First-principles data

ordered GaP0.25Sb0.75 in P-4m2, in the In4PSb3 lattice; SevenNet-0+D3(BJ) (machine-learned potential) (remark: without LO-TO splitting); top zone-centre optical mode: 236 cm⁻¹
Pb3CGe2 in P3m1; PET-OMat-S (machine-learned potential); formation energy: 0.77 eV/atom
PbTi2HfO6 in P4/mmm, on the lattice of BaTi2HfO6; PBEsol; mean nearest-neighbour (NN) spacing: 2.066 angstrom; mean bond length between the Pb site and its 12 nearest neighbours: 2.973 angstrom
Sc2LaS4Br in P4/mmm, under +3% shear between [001] and [100]; HSE06; calculated energy gap: 1.52 eV
ScGe2SbTe5 in P3m1, -1.6% [1-100] uniaxial strain; rev-vdW-DF2; cell length a: 4.168 angstrom; unit cell dimension c: 17.14 angstrom; ρ: 6.056 g/cm3; mean nearest-neighbour (NN) spacing: 2.913 angstrom; shortest Sb–neighbor distance in the first coordination shell: 2.956 angstrom; longest Sb–neighbour distance in the first coordination sphere: 3.265 angstrom
Nb3TaC2N2 in R-3m, +1.6% equibiaxial strain in (0001), other strain components zero; PBE; density of states N(E) averaged over approximately EF ± 0.2 eV: 0.426 states/eV per atom; ΔE vs. the undeformed cell: 11.74 meV/atom; half-trace of the in-plane stress tensor (compression negative): 10.54 GPa
orthorhombic perovskite MgGeO3, +1.5% [001] uniaxial strain; PBEsol; ΔE vs. the undeformed cell: 1.732 meV/atom; uniaxial normal stress (compression negative): 4.323 GPa
Nb2CrCN2 in Immm; PBE; density of states N(E) averaged over approximately EF ± 0.2 eV: 0.530 states/eV per atom; spin polarization P close to the Fermi level: 26.29 %; largest local magnetic moment (spin contribution): 2.609 μ_B
rock-salt TiC in Fm-3m; optB86b-vdW; average volume per atom: 10.1 Å³/atom [experiment: volume = 10.13 Å³/atom (diffraction)]
CdTiPAs in R3m, -2% biaxial strain in the (0001) plane; PET-MAD-S 1.6 (machine-learned potential) (remark: without LO-TO splitting); top zone-centre optical mode: 428 cm⁻¹
Al2GaN3 in Cmc2_1, (001) in-plane biaxial strain of -2.4%; PBEsol; ΔE vs. the undeformed cell: 18.17 meV/atom; half-trace of the in-plane stress tensor (compression negative): -11.69 GPa
ScGeSbSe4 in Cmme; PET-OMat-S (machine-learned potential); average volume per atom: 25.3 Å³/atom